Q: What does LDA give for rhombohedral ScIn<sub>3</sub>O<sub>6</sub> (R32) (ordered R32 structure with 50% unlike-atom pairs) (remark: doubtful: it includes the strain energy of another functional's geometry)?
A: The energy relative to the R3 ordering is 0.922 meV per atom.

When unstrained SiO2 (P6222) is measured, the volume is 13.23 Å³/atom (diffraction).
Q: What does non-SCC DFTB (tight binding) give for beta-quartz SiO<sub>2</sub> (under biaxial strain of -0.5% in the (0001) plane)?
A: The atomic volume is 13.0 Å^3/atom.

In experiments on HfSiO4 (I41/amd), the Young's modulus is 297 GPa (powder, nanoindentation).
Q: What does GGA-PBEsol give for cubic HfSiO<sub>4</sub> (F-43m)?
A: The G<sub>VRH</sub> is 22.20 GPa, the polycrystalline Young's modulus (Hill) is 62.49 GPa, the elastic constant C<sub>11</sub> is 132.4 GPa, the elastic constant C<sub>12</sub> is 103.0 GPa and the elastic constant C<sub>44</sub> is 29.24 GPa.

In experiments on LaTe (Fm-3m), the volume is 33.22 Å³/atom (diffraction).
Task: estimate the SevenNet-l3i5 (machine-learned potential) result for rock-salt LaTe (Fm-3m).
Answer: atomic volume 34.2 Å^3/atom

Task: estimate the GW (G0W0@PBE) result for Cd2HgS3 (P3m1) (+2% biaxial strain in the (0001) plane).
Answer: calculated E<sub>gap</sub> 0.66 eV

Task: estimate the LDA result for ZrTi4Nb3N8 (R3m) (+2% uniaxial strain along [0001]).
Answer: mean ε<sub>trans</sub> -0.641 %

Task: estimate the TPSS result for monoclinic Li<sub>2</sub>MnF<sub>5</sub> (C2/c) (uniaxial strain ε = -1% along [010]) (remark: not the ground state).
Answer: largest single-site spin moment (m<sub>max</sub>) 3.187 Bohr magnetons

Q: What does HSE06@PBE give for tetragonal BaTe<sub>3</sub> (P-42<sub>1</sub>m) (uniaxial strain ε = +2.4% along [100])?
A: The calculated E<sub>gap</sub> is 1.16 eV.

Task: estimate the HSE06@PBE result for monoclinic Sn<sub>2</sub>Ge<sub>2</sub>SSe<sub>3</sub> (Pm).
Answer: calculated E<sub>gap</sub> 1.07 eV

Task: estimate the GGA-PBEsol result for zinc-blende SiGe (F-43m).
Answer: bulk modulus K 81 GPa

Task: estimate the SevenNet-l3i5 (machine-learned potential) result for AgInAsI (R3m) (-4.5% biaxial strain in the (11-20) plane, other dimensions held).
Answer: strain energy per atom 34.89 meV per atom and mean in-plane stress (negative in compression) -4.168 GPa

Q: What does r²SCAN give for tetragonal Ge<sub>2</sub>PbSiN<sub>4</sub> (I-4)?
A: The density is 6.700 g/cm^3, the mean nearest-neighbor separation is 1.955 Å, the cell parameter a is 5.288 Å, the unit-cell edge length c is 7.739 Å and the average nearest-neighbor distance at the 4-coordinate Pb site is 2.549 Å.

Q: What does GGA-PBE give for potarite (PdHg) (under biaxial strain of +3% in the (001) plane)?
A: The density of electronic states g(E) within roughly 0.2 eV on either side of the Fermi level is 0.415 states/eV per atom, the Fermi velocity averaged over the Fermi surface is 7.358 10⁵ m/s, the strain energy per atom is 7.825 meV per atom and the mean in-plane stress (negative in compression) is 1.341 GPa.

Q: What does GGA-PBEsol give for monoclinic YGaO<sub>3</sub> (C2/m)?
A: The orientationally averaged effective hole mass (harmonic average) is 2.439 m0.

Q: What does LDA give for trigonal VW<sub>2</sub>MoSe<sub>8</sub> (P3m1) (remark: doubtful: it includes the strain energy of another functional's geometry)?
A: The E<sub>form</sub> is -0.66 eV/atom.

Q: What does r2SCAN+rVV10 give for monoclinic Ge<sub>2</sub>OF<sub>2</sub> (C2/m)?
A: The atomic volume is 15.5 Å^3/atom.

Experiment gives unstrained WSe2 (P63/mmc) a highest zone-centre phonon of 310 cm⁻¹ (resonant Raman scattering).
Q: What does PET-MAD-S 1.6+D3(BJ) (machine-learned potential) give for 2H-WSe<sub>2</sub> (under biaxial strain of -0.75% in the (0001) plane) (remark: without LO-TO splitting)?
A: The highest phonon wavenumber at q = 0 (without LO–TO splitting) is 315 cm-1.

Q: What does rev-vdW-DF2 give for rhombohedral NiClBr (R3m)?
A: The cell parameter a is 3.553 Å, the unit-cell edge length c is 17.57 Å, the density is 4.514 g/cm^3 and the mean nearest-neighbor separation is 2.446 Å.

In the lab, unstrained MgLaTl (P-62m) shows a volume of 28.07 Å³/atom (diffraction).
Task: estimate the PET-OMAD-S (machine-learned potential) result for hexagonal MgLaTl (P-62m) (uniaxial strain ε = -1.6% along [11-20]).
Answer: atomic volume 27.2 Å^3/atom

Task: estimate the SevenNet-l3i5 (machine-learned potential) result for rhombohedral ZrMoN<sub>2</sub> (R-3m) (+5.4% shear deformation between [11-20] and [0001]).
Answer: strain energy per atom 9.469 meV per atom and shear stress 4.935 GPa

Task: estimate the PET-OMat-S (machine-learned potential) result for trigonal ZrWN<sub>2</sub> (P-3m1) (remark: without LO-TO splitting).
Answer: highest phonon wavenumber at q = 0 (without LO–TO splitting) 756 cm-1

Task: estimate the GW (G0W0@PBEsol) result for trigonal Mg<sub>2</sub>ZnO<sub>3</sub> (P-3m1) (+3% biaxial strain parallel to (0001), zero out-of-plane strain).
Answer: calculated E<sub>gap</sub> 4.68 eV

Q: What does PET-MAD-S 1.6 (machine-learned potential) give for Si3CGe2 (Cm)?
A: The atomic volume is 17.0 Å^3/atom.

Task: estimate the RPBE result for orthorhombic ordered PtGe<sub>0.5</sub>Si<sub>0.5</sub> (Pmc2<sub>1</sub>) (+2.25% shear deformation between [001] and [100]).
Answer: density of electronic states g(E) within roughly 0.2 eV on either side of the Fermi level 0.232 states/eV per atom

Q: What does GGA-PBEsol give for monoclinic LiAgCO<sub>3</sub> (Cc)?
A: The calculated E<sub>gap</sub> is 2.04 eV.

Q: What does PBE+D3(BJ) give for trigonal WSSe (P3m1) (uniaxial strain ε = -0.75% along [11-20])?
A: The atomic volume is 18.5 Å^3/atom.

Task: estimate the GGA-PBE result for L12 Fe<sub>3</sub>Ga (Pm-3m) (spin-paired calculation).
Answer: density of electronic states g(E) within roughly 0.4 eV on either side of the Fermi level 2.297 states/eV per atom

Q: What does rSCAN give for monoclinic RuNiGe<sub>2</sub> (P2<sub>1</sub>/m) (under biaxial strain of -2.4% in the (001) plane)?
A: The density of electronic states g(E) within roughly 0.2 eV on either side of the Fermi level is 0.252 states/eV per atom, the strain energy per atom is 13.71 meV per atom and the mean in-plane stress (negative in compression) is -6.721 GPa.

Q: What does GW (G0W0@LDA) give for BaHI (P4/nmm) (+2.25% shear strain between [100] and [001])?
A: The calculated E<sub>gap</sub> is 3.79 eV.

In the lab, unstrained ZrTiO4 (alloy, Pbcn) shows a band gap of 3.65 eV (diffuse reflectance at room temperature).
Task: estimate the GW (G0W0@PBEsol) result for ZrTiO4 (I-4m2) (-3% uniaxial strain along [001]).
Answer: calculated direct gap E<sub>g</sub>,dir 4.087 eV

Task: estimate the PET-MAD-S 1.6 (machine-learned potential) result for orthorhombic TiWSn<sub>4</sub> (Fdd2).
Answer: E<sub>form</sub> 0.04 eV/atom

Task: estimate the PBE+D3(BJ) result for trigonal ordered HfS<sub>0.5</sub>Se<sub>1.5</sub> (P3m1) (+2% biaxial strain parallel to (0001), zero out-of-plane strain).
Answer: strain energy per atom 8.350 meV per atom and mean in-plane stress (negative in compression) 2.804 GPa